Within r²SCAN, Bi12SiO20 (space group I23) is found to have a highest mode slope of 7.1 cm-1/GPa, a highest mode Gruneisen parameter of 0.55, a least Gruneisen parameter of modes from 50 cm-1 of 0.1 and a bulk modulus of 64 GPa. In the lab, it shows a bulk modulus of 63 GPa (powder, synchrotron X-ray diffraction under pressure).